Computed values

At the HSE06 hybrid DFT level, Pt₂CoAl (space group P4/mmm) shows a calculated band gap of 0.0 eV.
At the HSE06 hybrid DFT level, CuZnVO₄ (space group Cmcm) shows a calculated band gap of 2.6 eV.
At the r2SCAN+D3(BJ) level, AgHg₂InSe₄ (space group I4̄2m) (ε_biax = -2% in the (001) plane) shows a calculated band gap of 0.0 eV.
According to HSE06 hybrid DFT, MnGa (space group Cmcm) (+3.6% shear strain between [100] and [010]) has a calculated band gap of 0.0 eV.
At the optB88-vdW level, CaCd₂Ag₂ (space group I4/mmm) (in the unit cell of CaAu₂Ag₂) shows a calculated band gap of 0.0 eV.
According to vdW-DF3-opt2, Sn2PtSSe5 (space group P3m1) (at 6 GPa) has a calculated band gap of 0.0 eV.
According to rMS-RPBEl, Nb₂AlC (space group R3̄m) (ε_biax = +1.5% in the (0001) plane) has a calculated band gap of 0.0 eV. When unstrained Nb2AlC (P63/mmc) is measured, the band gap is 0 eV (a metal, no gap).
According to MS2, Hf6MoWCo4 (space group I4/mmm) (on the lattice of Al6MoWCo4) has a calculated band gap of 0.0 eV.
At the MVS level, MnAl₄ (space group Im3̄m) shows a calculated band gap of 0.0 eV.
At the BEEF-vdW level, LaPt3Zn2 (space group P6/mmm) shows a calculated band gap of 0.0 eV.
At the HSE06 hybrid DFT level, Ni5GeAs (space group P4/mmm) shows a calculated band gap of 0.0 eV.
At the HSE06 hybrid DFT level, Zr₇Au (space group P4/mmm) (in the unit cell of Nb₇Au) shows a calculated band gap of 0.0 eV.
According to sX-LDA, Mo₃IrAgAl₃ (space group P3m1) has a calculated band gap of 0.0 eV.
According to HSE06 hybrid DFT, Ta₃VWCr (space group Imm2) has a calculated band gap of 0.0 eV.
According to HSE06+D3(BJ), HfZrSe₂Te₂ (space group Cm) (ε_biax = +3% in the (100) plane) has a calculated band gap of 0.4 eV.
At the r2SCAN meta-GGA level, BaWSe₄ (space group I4₁/amd) (ε_biax = -1% in the (001) plane) shows a calculated band gap of 1.2 eV.
At the DFT-LDA level, sodium aluminum hydride (space group Cmcm) (in the unit cell of NaGaH₄) shows a calculated band gap of 4.2 eV.
According to rSCAN, LiNbO3-type magnesium metatitanate has a calculated band gap of 3.8 eV. Experiment gives MgTiO3 (geikielite, R-3) a band gap of 3.7 eV.
According to HSE12s, Ti4TaV3Mn2 (space group Amm2) has a calculated band gap of 0.0 eV.
At the N12 level, Ca₆S₅ (space group C2/m) shows a calculated band gap of 0.3 eV.
At the r2SCAN+rVV10 level, ScZrTaO₆ (space group P4₂nm) (ε_biax = +1.2% in the (001) plane) shows a calculated band gap of 3.8 eV.
According to HSE06 hybrid DFT, GaAl2P2As (space group P3m1) (at 2 GPa) has a calculated band gap of 2.1 eV.
According to HISS, lanthanum oxyfluoride (space group P4/nmm) (in the unit cell of PrOF) has a calculated band gap of 4.5 eV.
At the evGW@r2SCAN level, delafossite copper indium oxide (under uniaxial strain of +1% in the [0001] direction, other dimensions fixed) shows a calculated band gap of 2.0 eV.
At the DFT-LDA level, 2H-tungsten diselenide (space group P6₃/mmc) ([112̄0]–[0001] shear strain: +3.6%) shows a calculated band gap of 0.8 eV. Experimentally, unstrained WSe2 (P63/mmc) has a band gap of 1.25 eV (an indirect gap, at an unstated temperature).
According to HSE06 hybrid DFT, ordered In₀.₂₅Al₀.₇₅N (space group Pm) (+2% equibiaxial strain in (010), other strain components zero) has a calculated band gap of 3.0 eV.
According to DD-RSH-CAM, bcc selenium hexafluoride (space group Im3̄m) has a calculated band gap of 13.1 eV.
According to GGA-PBEsol, Sc₂HfCu (space group P4/mmm) has a calculated band gap of 0.0 eV.
According to optB86b-vdW, BaAu₃Ga (space group I4mm) has a calculated band gap of 0.0 eV.
According to AM05, beryllia (space group F4̄3m) has a calculated band gap of 6.8 eV. In the lab, BeO (P63mc) shows a band gap of 10.6 eV.
At the HISS level, TaAu2 (space group I4/mmm) shows a calculated band gap of 0.0 eV.
According to DFT-LDA, In₄Al₂NSbAs₄ (space group Pm) has a calculated band gap of 0.0 eV.